DFT results

Hg2ZnS3 (space group I-4m2); PBE; atomic volume 25 Å3/atom
Rb2Sn2O5 (space group P4/mmm), uniaxially strained by +1.2% along [100]; PBE; atomic volume 17 Å3/atom
PbGe5C2 (space group P3m1); rev-vdW-DF2; atomic volume 19 Å3/atom
SnSi2 (space group I-4m2); PBE; atomic volume 25 Å3/atom
HfWN2 (space group P-6m2), uniaxially strained by +1.5% along [1-100]; PBEsol; atomic volume 11 Å3/atom
Ru3Te5Se (space group Cm); PBE; atomic volume 24 Å3/atom
ordered CdS0.4Se0.4Te0.2 (space group I-4m2), at a pressure of 0.5 GPa; Stillinger-Weber (force field); atomic volume 27 Å3/atom
CsRb (space group P4/mmm), -3.6% biaxial strain in the (001) plane; PBE (remark: doubtful); atomic volume 104 Å3/atom
Sc3AlN4 (space group R-3m), -1.5% uniaxial strain along [11-20]; LDA; atomic volume 10 Å3/atom
ordered W0.75Mo0.25O2 (space group P-6m2); rVV10; atomic volume 12 Å3/atom
LuNi4Sn (space group F-43m), +1.5% biaxial strain parallel to (001); CHGNet 0.3.0 (machine-learned potential); atomic volume 14 Å3/atom; vs measured: unstrained LuNi4Sn (F-43m): volume = 14.18 Å³/atom (diffraction)
CdMnS2 (space group P-3m1); SevenNet-l3i5 (machine-learned potential) (remark: not the ground state); atomic volume 19 Å3/atom
KI (space group Fm-3m); PBE+D3(BJ); atomic volume 43 Å3/atom; vs measured: volume = 43.78 Å³/atom (diffraction)
Cu2ZnO4 (space group I41/amd); PBE; atomic volume 12 Å3/atom
GaBPSb (space group P3m1), +1.6% biaxial strain in the (10-10) plane; PBEsol+D3(BJ); atomic volume 19 Å3/atom
In3P2As (space group I-4m2), -0.8% biaxial strain in the (100) plane; r²SCAN; atomic volume 26 Å3/atom